We ran r²SCAN on B substituting for Al in gamma-TiAl in P4/mmm (25% B) and found that its cell parameter a is 2.738 Å, its unit-cell edge length c is 3.926 Å, its average distance from the dopant site to its 12 nearest neighbors is 2.751 Å and its change in average atomic volume is -8.405 %. When NaCuSe in P4/nmm is calculated with GGA-PBEsol, the cell parameter a is 4.022 Å, the unit-cell edge length c is 6.807 Å, the crystallographic density D<sub>x</sub> is 4.991 g/cm³, the average nearest-neighbor distance ⟨d<sub>NN</sub>⟩ is 2.658 Å and the minimum interatomic distance is 2.510 Å. Experimentally, it has a = 4.1, c = 6.82 Å (diffraction). We ran r²SCAN on a substitutional lead impurity at the indium site (Pb<sub>In</sub>) in Sc<sub>4</sub>InN<sub>5</sub> in I4/mmm (substitution level 1/5) and found that its cell parameter a is 3.215 Å, its unit-cell edge length c is 22.84 Å, its average distance from the dopant site to its 6 nearest neighbors is 2.320 Å and its change in average atomic volume is 0.632 %. We ran GGA-PBE on NbPO5 in P4/nmm and found that its cell parameter a is 6.486 Å, its unit-cell edge length c is 4.216 Å, its crystallographic density D<sub>x</sub> is 3.818 g/cm³, its average nearest-neighbor distance ⟨d<sub>NN</sub>⟩ is 1.603 Å and its average Nb nearest-neighbor distance is 1.756 Å. When a (001)-oriented slab of NbC (niobium carbide) (film thickness ~9 Å) is calculated with GGA-PBEsol, the cell parameter a is 3.145 Å, the average nearest-neighbor distance ⟨d<sub>NN</sub>⟩ is 2.129 Å and the vertical distance between the top and bottom atoms is 6.736 Å. When Li<sub>4</sub>PdCdIn<sub>2</sub> in R3m is calculated with GGA-PBE, the cell parameter a is 4.650 Å and the unit-cell edge length c is 22.93 Å. We ran GGA-PBE on InAlO<sub>3</sub> in Imma and found that its cell parameter a is 5.309 Å, its lattice constant b is 7.602 Å and its unit-cell edge length c is 5.102 Å. When Mg<sub>2</sub>Cd<sub>3</sub>SeTe<sub>4</sub> in Cm is calculated with GGA-PBE, the cell parameter a is 23.79 Å, the lattice constant b is 4.581 Å, the unit-cell edge length c is 6.431 Å, the crystallographic density D<sub>x</sub> is 4.800 g/cm³, the average nearest-neighbor distance ⟨d<sub>NN</sub>⟩ is 2.758 Å and the interaxial angle β in the conventional cell is 105.7 degrees.